Calculated properties

| compound | symmetry | case | experiment | functional | remark | result |
|---|---|---|---|---|---|---|
| ScSb3Se4Te2 | R3m, #160 | - | - | PBE+D3(BJ) | - | enthalpy of formation -0.57 eV/atom |
| BaCr7O12 | Im-3 | - | - | DFT (r2SCAN) | - | max. atomic spin moment ms 3.010 Bohr magnetons |
| CdMgSn2O6 | R3 | +2.4% biaxial strain in the (11-20) plane, other dimensions held | - | r2SCAN+D3(BJ) | doubtful: it includes the strain energy of another functional's geometry | elastic strain energy 37.02 meV per atom |
| TaCo | Pm-3m, #221 | - | - | PET-OMat-S (machine-learned potential) | not the ground state | cell volume per atom 14.6 A^3/atom |
| ordered PbS0.125Se0.875 | Amm2, #38 | -1% uniaxial strain along [100] | - | r2SCAN+rVV10 | - | calculated electronic band gap 0.51 eV |
| cadmium chloride | R-3m, #166 | +4.5% biaxial strain in the (0001) plane | unstrained CdCl2 (CdCl2 type, R-3m): a = 3.854 Å; unstrained CdCl2 (rhombohedral, R-3m): density 4.08 g/cm³ (298 K) | PBE+D3(BJ) | - | unit-cell parameter a 4.031 Å; c 16.65 Å; ρ_calc 3.897 g cm⁻³; ⟨dNN⟩ 2.691 Å; minimum first-shell coordination distance d_min of Cl 2.691 Å; longest center-to-vertex distance in the Cl coordination polyhedron 2.691 Å |
| In2AlN3 | P3m1, #156 | +2% biaxial strain in the (10-10) plane | - | DFT-PBE | doubtful: so small a gap may close between the k-points | calculated electronic band gap 0.04 eV |
| LaScO3 | P3m1 | - | LaScO3 (Pnma): band gap 6.0 eV (onset of optical conductivity) | DFT-PBE | - | calculated electronic band gap 3.63 eV |
| VMoS2Se2 | P-6m2, #187 | +2.4% biaxial strain in the (0001) plane | - | PBE+D3(BJ) | - | magnetization M 0.15 μB per atom |
| Ag2Cu2TeO6 | C2/m, #12 | on the lattice of Na2Cu2TeO6 | - | DFT-PBEsol | - | max. atomic spin moment ms 0.509 Bohr magnetons |
| AgCd3VO6 | R-3c, #167 | - | - | DFT (r2SCAN) | - | magnetization M 0.00 μB per atom |
| kesterite-type CZTS | - | -2% uniaxial strain along [001] | unstrained Cu2ZnSnS4 (I-4): volume 20.02 Å³/atom (293 K, diffraction) | PET-OMat-S (machine-learned potential) | - | cell volume per atom 20.3 A^3/atom |
| WMnO4 | Cmmm, #65 | - | WMnO4 (P2/c): ordered moment 4.42 μB (for Mn) | PW91 | - | density of states within about 0.2 eV of the Fermi energy 0.338 states/eV per atom; DOS spin polarization near EF 38.29 %; max. atomic spin moment ms 3.617 Bohr magnetons |
| Fe3PdPtNi | P4mm, #99 | - | - | DFT-PBE | not the ground state | magnetization M 1.68 μB per atom |
| wurtzite cadmium telluride | P63mc, #186 | - | CdTe (wurtzite, P63mc): band gap 1.53 eV (nanostructure, micro-photoluminescence) | HSE06@PBE | - | calculated electronic band gap 1.37 eV |
| Li4SrSe2I2 | P4/mmm, #123 | +4.5% shear strain between [001] and [100] | - | DFT-PBEsol | - | calculated minimum vertical band gap 1.978 eV |